Calculated properties

hafnium cobalt germanide Hf$_4$Co$_7$Ge$_6$ [Im$\bar{3}$m, cubic] | DFT-r2SCAN | largest local moment 1.01 μ_B | saturation magnetic polarisation J$_s$ 0.05 T | abs((N_↑ − N_↓)/(N_↑ + N_↓)) at E$_F$ 95 % | energy advantage of parallel spin alignment over the best alternative arrangement -14 meV per magnetic atom
Co2Pd3 [R-3m] | DFT-r2SCAN | largest local moment 2.11 μ_B | saturation magnetic polarisation J$_s$ 0.83 T | abs((N_↑ − N_↓)/(N_↑ + N_↓)) at E$_F$ 66 % | energy advantage of parallel spin alignment over the best alternative arrangement 7 meV per magnetic atom
Mn3Al2B2 [Cmmm] | DFT-r2SCAN | largest local moment 2.98 μ_B | saturation magnetic polarisation J$_s$ 0.00 T | abs((N_↑ − N_↓)/(N_↑ + N_↓)) at E$_F$ 0.00 % | energy advantage of parallel spin alignment over the best alternative arrangement -45 meV per magnetic atom
cobalt niobium selenide CoNb$_4$Se$_8$ [P6$_3$/mmc, hexagonal] | DFT-r2SCAN | largest local moment 2.09 μ_B | saturation magnetic polarisation J$_s$ 0.00 T | abs((N_↑ − N_↓)/(N_↑ + N_↓)) at E$_F$ 0.00 % | energy advantage of parallel spin alignment over the best alternative arrangement -32 meV per magnetic atom [experiment: ordered moment 1.374 μB (2x2 ordered Co-intercalated 2H-NbSe2, for Co, 5.6 K, single crystal neutron diffraction)]
VRu3 [P63/mmc] | DFT-r2SCAN | largest local moment 0.52 μ_B | saturation magnetic polarisation J$_s$ 0.07 T | abs((N_↑ − N_↓)/(N_↑ + N_↓)) at E$_F$ 12 % | energy advantage of parallel spin alignment over the best alternative arrangement 8 meV per magnetic atom
cobalt silicide Co$_9$Si$_4$ [I4/mcm, tetragonal] | DFT-r2SCAN (remark: the magnetic order is undecided) | largest local moment 1.64 μ_B | saturation magnetic polarisation J$_s$ 0.65 T | abs((N_↑ − N_↓)/(N_↑ + N_↓)) at E$_F$ 28 % | energy advantage of parallel spin alignment over the best alternative arrangement 2 meV per magnetic atom
scandium gallium telluride Sc$_4$GaTe [P4/nmm, tetragonal] | r2SCAN+rVV10 (remark: the magnetic order is undecided) | largest local moment 0.15 μ_B | saturation magnetic polarisation J$_s$ 0.03 T | abs((N_↑ − N_↓)/(N_↑ + N_↓)) at E$_F$ 18 %
iridium tungsten nitride Ir$_7$WN$_{16}$ [P1, triclinic] | DFT-r2SCAN (remark: the magnetic order is undecided) | largest local moment 0.43 μ_B | saturation magnetic polarisation J$_s$ 0.05 T | energy advantage of parallel spin alignment over the best alternative arrangement 0.0 meV per magnetic atom